With r2SCAN+rVV10, we obtain for HgS (Pm-3n) a V/N of 31.9 Å³ per atom. In experiments on HgS (F-43m), the volume is 25.05 Å³/atom (diffraction). With r2SCAN, we obtain for SrAu4Zn2 (I4/mmm) a V/N of 19.1 Å³ per atom. Calculations on Sr5Ga9 (Cmcm) with r2SCAN yield a V/N of 24.4 Å³ per atom. With r2SCAN, we obtain for IrLaP2 (R-3m) a V/N of 18.7 Å³ per atom.